When Zr3InN (Cmcm, No. 63) is calculated with GGA-PBEsol, the electronic density of states near the Fermi level (within about 0.4 eV) is 0.598 states/eV per atom.
We ran r²SCAN on vanadium on the Ta site in TiTaW6 (P4/mmm, No. 123) (sublattice concentration 1/4) and found that its electronic density of states near the Fermi level (within about 0.4 eV) is 0.590 states/eV per atom.
When 2H-NbS2 (P63/mmc) is calculated with r2SCAN+D3(BJ)+SOC, the electronic density of states near the Fermi level (within about 0.4 eV) is 0.689 states/eV per atom.
When a neutral C interstitial (C_i) in YZr2Ga9 (P4/mmm, No. 123) (24 atoms/cell) is calculated with DFT-LDA, the electronic density of states near the Fermi level (within about 0.4 eV) is 0.359 states/eV per atom.
When HfTi7C4N4 (R3m) is calculated with GGA-PBEsol, the electronic density of states near the Fermi level (within about 0.4 eV) is 0.290 states/eV per atom.
We ran HSEsol on Pd on the Pt site (PdPt) in PtB (R-3m, No. 166) (sublattice concentration 1/14) and found that its electronic density of states near the Fermi level (within about 0.4 eV) is 0.141 states/eV per atom.
We ran DFT-LDA on Sc4CuAu3Ga4 (Pm) and found that its electronic density of states near the Fermi level (within about 0.4 eV) is 0.577 states/eV per atom.
When a neutral Rh-on-Au antisite defect (RhAu) (next to 5 Au and 5 Hf) in Hf2RhAu3 (P4mm, No. 99) (24 atoms/cell) is calculated with SCAN, the electronic density of states near the Fermi level (within about 0.4 eV) is 0.359 states/eV per atom.
When Rh on the Si site (RhSi) in epsilon-FeSi-type NiSi (sublattice concentration 1/16) is calculated with WC, the electronic density of states near the Fermi level (within about 0.4 eV) is 0.346 states/eV per atom.
Experimentally, Cu3Nb2O8 (P-1) has an ordered moment of 0.89 μB (for Cu, the larger of two copper sites' moments, at 1.6 K, by neutron diffraction, on a powder). When Cu3Nb2O8 (P-1, No. 2) is calculated with GGA-PBEsol (remark: not the ground state), the electronic density of states near the Fermi level (within about 0.4 eV) is 0.296 states/eV per atom and the largest atomic spin magnetic moment is 0.535 Bohr magnetons.
When Ti on the Hf site (TiHf) (13-fold site) in Hf3Cu (P4/mmm, No. 123) (sublattice concentration 1/24) is calculated with GGA-PBEsol, the electronic density of states near the Fermi level (within about 0.4 eV) is 0.883 states/eV per atom.
When Ag4ZnCdAl2Te8 (C2) is calculated with GGA-PBEsol, the electronic density of states near the Fermi level (within about 0.4 eV) is 0.489 states/eV per atom and the ΔH_mix relative to Ag2ZnAlTe4 (I-4) and Ag2CdAlTe4 (I-4) is 1.276 meV/atom.